When RbI (Fm-3m) is measured, the highest zone-centre phonon is 76 cm⁻¹ (film, far-infrared transmission). DFT (PBEsol) predicts that B2 RbI (lattice fixed to that of KI) (remark: without LO-TO splitting) has a maximum zone-center phonon frequency (no LO-TO splitting) of 80 cm-1.
revPBE gives MnSi2 in Fm-3m a magnetization M of 0.59 μ_B/atom.
SevenNet-l3i5 (machine-learned potential) predicts that YScGa4N6 in Cm has a polycrystalline shear modulus in the Voigt-Reuss-Hill approximation of 58.62 GPa, a VRH-averaged elastic modulus E of 155.6 GPa, a Hill-averaged Poisson ratio of 0.327, a polycrystalline longitudinal sound velocity of 6.595 km s⁻¹, a polycrystalline transverse sound velocity of 3.344 km s⁻¹ and a Debye temperature ΘD from the average sound velocity of 473.2 K.
Experimentally, unstrained Pt1 Sn4 (Ccce) has a volume of 23.39 Å³/atom (diffraction). DFT (PBEsol) predicts that Pt1 Sn4 in Ccce, no. 68 (+1.5% uniaxial strain parallel to [001]) has an average volume per atom of 23.6 Å³/atom.
DFT (PBE) predicts that Li2 Nb1 O6 Ta1 in R3, no. 146 (+1% (0001) biaxial strain) has an out-of-plane strain ε⊥ for the (0001) orientation of -0.559 %.
PET-OMAD-S (machine-learned potential) gives Bi2 Ge2 Te5 in Cm, no. 8 (+1% (010) biaxial strain) a strain energy Es of 1.396 meV/atom and an avg. in-plane stress (+ = tension) of 0.710 GPa.
GW (G₀W₀@PBEsol) gives Mo1 Se2 Te2 W1 in P3m1, no. 156 ((0001)-plane biaxial strain: +2.25%, cell clamped out of plane) a theoretical bandgap energy of 0.92 eV.
DFT (PBE) predicts that rocksalt TiC in Fm-3m, no. 225 (-0.75% (001) biaxial strain) has a lowest Γ-point phonon frequency excluding acoustic modes (imaginary reported as negative) of 506.6 cm-1.
DFT (PBEsol) predicts that K2 Nb1 O6 Ta1 in P4mm, no. 99 has an electron effective mass m* of 0.41 m_0.
DFT-LDA predicts that S2 Se1 Zn3 in P3m1, no. 156 has an average volume per atom of 19.5 Å³/atom.
HSE06@PBE predicts that B2 P1 Sb1 in P-4m2, no. 115 has a theoretical min. direct gap of 1.220 eV.
DFT (r2SCAN) predicts that Ge1 Sn1 in F-43m, no. 216 (remark: doubtful) has a mean density of states in a window of roughly ±0.2 eV centred on EF of 0.014 states/eV per atom.
DFT (PBEsol) gives Ag4 Al1 Cu3 in Pmm2, no. 25 ((100)-plane biaxial strain: +3%, cell clamped out of plane) a mean density of states in a window of roughly ±0.2 eV centred on EF of 0.302 states/eV per atom, a strain energy Es of 20.58 meV/atom and an avg. in-plane stress (+ = tension) of 7.231 GPa.
MACE-MPA-0 (machine-learned potential) gives Pd2TeSe3 in P21 (+2.4% biaxial strain in the (010) plane) a strain energy Es of 5.729 meV/atom and an avg. in-plane stress (+ = tension) of 1.717 GPa.
SevenNet-0 (machine-learned potential) gives As1 Ga1 In1 N1 in R3m, no. 160 a lowest Γ-point phonon frequency excluding acoustic modes (imaginary reported as negative) of 40.05 cm-1.
HSE06@PBE gives an atomically thin sheet of Cl3 Y1 (biaxial in-plane strain ε = -0.75%) an E_vac − E_VBM of 9.38 eV.
DFT (PBE) predicts that Bi1 Mg2 Rb2 Sb1 in P4mm, no. 99 (lattice fixed to that of K2Mg2SbBi) (remark: doubtful) has an orientationally averaged electronic relative permittivity εr,∞ of 8.750.
revPBE predicts that Al1 Lu1 O8 Ta2 in P2, no. 3 has an average volume per atom of 11.8 Å³/atom.
PET-OMat-S (machine-learned potential) predicts that Ni3PdGeSi3 in Pm (remark: without LO-TO splitting) has a maximum zone-center phonon frequency (no LO-TO splitting) of 395 cm-1.
DFT (PBE) predicts that Nb1 Re1 Te4 in P-6m2, no. 187 has a mean density of states in a window of roughly ±0.2 eV centred on EF of 0.810 states/eV per atom.
DFT (PBE) predicts that Ag4 As2 Sr1 in R-3m, no. 166 has a formation energy from the elements of -0.32 eV/atom.
GLLB-SC predicts that BaPbZr2O6 in Amm2 (-3% biaxial strain in the (100) plane) has an electron effective mass m* of 0.76 m_0.
PET-OMat-S (machine-learned potential) predicts that C1 Ge3 in P63mc, no. 186 has an average volume per atom of 17.6 Å³/atom.
DFT (r2SCAN) predicts that ThAu2 in P6/mmm (at 6 GPa) has a ΔV/V of -4.749 %.